K2S2O7 (potassium pyrosulfate) (C2) by HSE06 -> formation energy -1.7 eV per atom [lab value: K2S2O7 (C2/c): formation enthalpy = -1986.6 kJ/mol (298 K)]
LaTaO4 (lanthanum tantalate) (I41/a) by PBE -> calculated band gap 4.6 eV
spinel mercury chromite by r2SCAN -> largest atomic moment 2.47 μB, magnetisation 0.85 T, lead of parallel spins over the best other order 1 meV per magnetic atom [lab value: ordered moment = 1.74 μB (for Cr, assuming a single magnetic phase, at a low temperature, by neutron diffraction, on a polycrystal)]
alpha-yttrium disilicate by HSE06 -> calculated least direct gap 6.68 eV
K2NiF4-type Rb2MgF4 (I4/mmm) by HSE06 -> calculated least direct gap 8.59 eV, density 3.89 g/cm³, energy above competing phases -18 meV/atom
F6HgPdTl2 (C2/m) by r2SCAN -> largest atomic moment 1.34 μB, magnetisation 0.00 T, lead of parallel spins over the best other order -48 meV per magnetic atom
FrAlHBr3 (P21/c) by HSE06+D3 -> calculated band gap 6.3 eV
INbSe (R3m) by r2SCAN+rVV10 (remark: the magnetic order is undecided) -> net magnetic moment 0.2 μB per atom
NiPtTi2 (Pmm2) by r2SCAN (remark: the magnetic order is undecided) -> largest atomic moment 0.28 μB, magnetisation 0.00 T, size of the spin polarisation at Fermi level 0.0 %, lead of parallel spins over the best other order -2 meV per magnetic atom
GdPd3Si2 (Imma) by r2SCAN -> formation energy -0.8 eV per atom
AgF8Mo (P42/m) by r2SCAN+U -> formation energy -2.1 eV per atom
N6Pm3Ta2 (I4/mmm) by r2SCAN -> volume 14 Å³ per atom